| Crystal | Symmetry | System | Method | Remark | Result | experiment |
|---|---|---|---|---|---|---|
| Ag2SnTe3 | No. 44 | - | PET-OMat-S (machine-learned potential) | - | polycrystalline shear modulus in the Voigt-Reuss-Hill approximation 10.68 GPa; VRH Young's modulus 29.16 GPa; Poisson's ratio νH in the Hill approximation 0.365; polycrystalline P-wave velocity 2.959 km/s; vt (polycrystal) 1.362 km/s; elastic-constant Debye temperature TD 140.4 K | - |
| Al4AsTe3 | No. 139 | - | PBEsol | - | volume 22.6 Å³ per atom | - |
| LaAgZnGa2 | F222 | - | HSE06 | - | DOS within ~0.4 eV of EF 0.329 states/eV per atom | - |
| CdZn4SSe4 | No. 119 | - | r2SCAN+D3(BJ) | - | hole effective mass mh* harmonically averaged over directions 0.313 m_0 | - |
| In6P4SbAs | Cm | - | EV93 | - | calculated minimum direct energy gap 0.210 eV | - |
| Ni8Al3B | P422 | - | LAK | - | DOS within ~0.4 eV of EF 0.676 states/eV per atom | - |
| CaNb2Pt2 | No. 139 | - | PBEsol+DMFT | - | largest persistent d-electron local moment in the paramagnet 0.222 μ_B; max. d-shell μ_inst 1.788 μ_B; quasiparticle mass enhancement 1.130 | - |
| Cu2Ti4SbP5 | Fmm2 | - | r2SCAN | - | ρ_calc 5.370 g/cc; average nearest-neighbour interatomic distance 2.505 Å; cell length a 6.908 Å; lattice constant b 6.908 Å; c-axis length 15.43 Å; average distance from Sb to its 5 nearest neighbors 2.665 Å | - |
| TiV2Rh9 | No. 164 | - | r2SCAN+SOC | - | E_form -0.51 eV per atom | - |
| SrTiN2 | No. 122 | - | r2SCAN+D3(BJ)-ATM | doubtful | electron effective mass m* 1.67 m_0 | - |
| MgTaNi2 | No. 123 | - | PBEsol+DMFT | - | largest persistent d-electron local moment in the paramagnet 0.057 μ_B; max. d-shell μ_inst 1.014 μ_B; quasiparticle mass enhancement 1.162 | - |
| YZn3Al2 | P6/mmm | - | BEEF-vdW | - | DOS within ~0.2 eV of EF 0.539 states/eV per atom | - |
| CdI2-type SiS2 | No. 164 | +1.5% [11-20] uniaxial strain | PET-OMAD-S+D3(BJ) (machine-learned potential) | - | volume 16.9 Å³ per atom | unstrained SiS2 (I-42d): volume = 21.34 Å³/atom (diffraction) |
| V4Se4Br3Cl | No. 8 | - | rVV10 | - | net magnetic moment μ 0.67 μB/atom | - |
| BaFBr | No. 62 | - | r2SCAN | - | ρ_calc 4.147 g/cc; average nearest-neighbour interatomic distance 2.806 Å; cell length a 7.614 Å; lattice constant b 4.548 Å; c-axis length 10.93 Å; avg. NN distance at the F site (3 neighbors) 2.556 Å | BaFBr (tetragonal, P4/nmm): density = 4.96 g/cm³ |
| HfSe3 | P21/m | - | HSE06+D3(BJ) | - | calculated bandgap 0.67 eV | optical gap = 1.02 eV (ZrSe3 type, diffuse reflectance spectroscopy) |
| Zr2VAl3 | No. 166 | +1.2% [0001] uniaxial strain | MS2 | - | net magnetic moment μ 0.25 μB/atom | - |
| La2RhCuC | No. 123 | - | PBEsol | - | in-plane ρλ product 19.04 10⁻¹⁶ Ω m²; ρλ product along [001] 15.89 10⁻¹⁶ Ω m²; Poisson's ratio νH in the Hill approximation 0.321; polycrystalline P-wave velocity 4.573 km/s; vt (polycrystal) 2.350 km/s; elastic-constant Debye temperature TD 284.1 K | - |
| zinc-blende ZnS | F-43m | +3% uniaxial strain along [110], other dimensions held | Hartree-Fock | - | calculated bandgap 10.01 eV | unstrained ZnS (sphalerite, F-43m): band gap = 3.6 eV (at Γ) |
| Cd4HgSeTe4 | No. 160 | - | PBEsol | - | frequency of the lowest Γ-point optical mode (negative values denote imaginary frequencies) 18.40 1/cm; κl,avg (300 K) 2.020 W/(m·K); κL perpendicular to c at 300 K 2.281 W/(m·K); direction-averaged lattice contribution to the thermal conductivity at 300 K with every element isotopically pure 2.038 W/(m·K) | - |
| NaInGeO4 | No. 82 | - | SevenNet-l3i5 (machine-learned potential) | - | polycrystalline shear modulus in the Voigt-Reuss-Hill approximation 17.37 GPa; VRH Young's modulus 45.82 GPa; second-order elastic constant C11 58.80 GPa; second-order elastic constant C12 30.46 GPa; second-order elastic constant C13 36.75 GPa; second-order elastic constant C33 54.26 GPa | - |
| Hf2SnS6 | P-3m1 | at 0.5 GPa | r2SCAN+D3(BJ)+SOC | - | calculated bandgap 1.29 eV | - |
| Hg3SSe2 | No. 15 | - | HSE06 | - | calculated minimum direct energy gap 2.380 eV; hole effective mass mh* harmonically averaged over directions 0.811 m_0 | - |
| SrCuAgGeS3Se | No. 1 | at 8 gigapascals | PBEsol | - | maximum first-shell bond length around copper 2.364 Å; relative change in volume ΔV/V0 -11.60 % | - |